Compound  Symmetry  observed  Method  Elastic constant C33 [GPa]  Elastic constant C44 [GPa]  Elastic constant C66 [GPa]
calcite (calcium carbonate)  -  C33 85.68 GPa (calcite, single crystal, 298 K), C44 34.2 GPa (calcite, single crystal, 298 K), C66 43.7 GPa (calcite, single crystal)  HSEsol  90.7  37.1  48.8
LiN$_{3}$ (lithium azide)  C2/m  -  rVV10  150  2.1  21.1
antifluorite magnesium germanide  Fm$\bar{3}$m  C44 46.5 GPa (sound velocities)  revPBE  104  40.1  40.1
niobium tin carbide MAX phase  -  -  hybrid DFT (HSE06)  289  118  88.6
scheelite hafnium germanate  -  -  r2SCAN+D3  352  86.5  114
3C-SiC  F-43m  C44 251 GPa (3C, Brillouin spectroscopy)  LAK  419  266  266
sphene (calcium titanium silicate)  C2/c  -  DFT-PBE  234  54.1  69.5
skutterudite cobalt triarsenide  Im$\bar{3}$  -  revPBE  232  74.9  74.9
1T-titanium diselenide  -  C33 39 GPa, C44 14.3 GPa (trigonal, single crystal, inelastic neutron scattering), C66 39 GPa (trigonal, single crystal, inelastic neutron scattering)  r2SCAN+D3  41.6  14.6  46.9
rock-salt SrO  Fm-3m  C44 55.6 GPa (rocksalt)  r2SCAN+rVV10  194  54.9  54.9
rock salt zirconium nitride  -  C44 138 GPa (295 K, neutron scattering)  RPBE  499  114  114
fluorite CdF2  Fm-3m  C44 22 GPa (fluorite, single crystal, 295 K)  DFT-PBEsol  183  20.4  20.4